Simulation summary

ordered AlAs0.5P0.5 in #8
functional: DFT (PBEsol)
formation energy: -0.49 eV per atom

SnGeS4 in P2/m
functional: PET-OMAD-S (machine-learned potential)
remark: doubtful: it includes the strain energy of another functional's geometry
formation energy: -0.34 eV per atom

Hf3Se5Te in #8
functional: DFT (PBEsol)
remark: doubtful: it includes the strain energy of another functional's geometry
formation energy: -1.28 eV per atom

Bi3Sb5S6Se6, 2D form
functional: rVV10
formation energy: -0.29 eV per atom

ordered Ga1.5Al0.5O3 in #8
functional: PBE+D3(BJ)
remark: doubtful: it includes the strain energy of another functional's geometry
formation energy: -2.12 eV per atom

rutile hafnium oxide
functional: DFT (PBE)
formation energy: -3.52 eV per atom
measured: HfO2 (monoclinic, P21/c): formation enthalpy = -3.9547 eV/atom (298 K)

ordered Sn0.5Ge0.5Se2, 2D form
functional: DFT (PBEsol)
formation energy: -0.21 eV per atom

HfZrSe6 in Pm, sheet, 1 layer
functional: PBE+D3(BJ)
formation energy: -1.00 eV per atom

Sb6SSe4Te4 in Cm
functional: PET-MAD-S 1.6+D3(BJ) (machine-learned potential)
formation energy: -0.24 eV per atom

BiSbSe3 in #160
functional: r2SCAN+D4
remark: doubtful: it includes the strain energy of another functional's geometry
formation energy: -0.35 eV per atom

CdLi4Na2Cl8 in #139
functional: PBE+D3(BJ)
remark: doubtful: it includes the strain energy of another functional's geometry
formation energy: -1.77 eV per atom

PtSnSe4 in #10
functional: MACE-MPA-0 (machine-learned potential)
remark: doubtful: it includes the strain energy of another functional's geometry
formation energy: -0.35 eV per atom

PbAu2P2 in #63
functional: DFT (PBE)
remark: doubtful: it includes the strain energy of another functional's geometry
formation energy: -0.15 eV per atom

La2ScAlO6 in R-3
functional: DFT (PBEsol)
formation energy: -3.50 eV per atom

Al4CuRu in #97
functional: PET-OMAD-S (machine-learned potential)
formation energy: -0.33 eV per atom

Zn2Cs2B2AsP3O16 in #1
functional: DFT (PBE)
remark: doubtful: it includes the strain energy of another functional's geometry
formation energy: -2.01 eV per atom

Co9RhIr2 in #189
functional: revPBE
formation energy: 0.04 eV per atom

K2BiAsSnS6 in #143
functional: DFT (PBEsol)
remark: doubtful: it includes the strain energy of another functional's geometry
formation energy: -0.65 eV per atom

SnHfSe4 in #12, 2D form, 1-layer slab
functional: PBE+D3(BJ)
formation energy: -0.70 eV per atom

ordered GaAs0.8Sb0.2 in #44
functional: DFT (PBEsol)
formation energy: -0.26 eV per atom

Li3As (lithium arsenide) in #191
functional: DFT (PBE)
formation energy: -0.60 eV per atom
measured: Li3As (P63/mmc): formation enthalpy = -340 kJ/mol

CoCu in P-6m2
functional: PET-OMat-S (machine-learned potential)
formation energy: 0.15 eV per atom

α-quartz silica in #154
functional: MS2
remark: doubtful: it includes the strain energy of another functional's geometry
formation energy: -2.69 eV per atom
measured: formation enthalpy = -910.9 kJ/mol (298 K, Kubaschewski thermochemical tables)

ScNbO4 (scandium niobate) in #36
functional: DFT (LDA)
remark: doubtful: it includes the strain energy of another functional's geometry
formation energy: -3.34 eV per atom

ordered W0.5Mo0.5 in #65
functional: DFT (r2SCAN)
remark: doubtful: it includes the strain energy of another functional's geometry
formation energy: 0.01 eV per atom

NaPb in P4/mmm
functional: DFT (PBE)
remark: doubtful: it includes the strain energy of another functional's geometry
formation energy: -0.13 eV per atom
measured: NaPb (I41/acd): formation enthalpy = -0.238 eV/atom (298 K)

SnCdI3Br in #8
functional: PET-OMat-S (machine-learned potential)
remark: doubtful: it includes the strain energy of another functional's geometry
formation energy: -0.74 eV per atom

rock-salt lithium chloride in #225
functional: revTPSS
remark: doubtful: it includes the strain energy of another functional's geometry
formation energy: -1.90 eV per atom
measured: formation enthalpy = -408.3 kJ/mol (at 298 K)

PdNb2O3S3 in Cm
functional: PBE+D3(BJ)
formation energy: -1.39 eV per atom

ordered MgS0.5Se0.5 in #160
functional: DFT (LDA)
formation energy: -1.37 eV per atom

CoMnTi2 in #123
functional: RPBE
remark: doubtful: it includes the strain energy of another functional's geometry
formation energy: -0.34 eV per atom

TaLi2SbO6 in #148
functional: DFT (PBE)
formation energy: -2.15 eV per atom